1. willemite-II Si3N4 [I-43d], +3% biaxial strain in the (111) plane: GGA-PBE wavenumber of the lowest-lying optical phonon at the Brillouin zone centre (negative if imaginary) 275.1 cm-1, average high-frequency dielectric constant 4.838 [experimental value: unstrained Si3N4 (P63/m): electronic permittivity 4]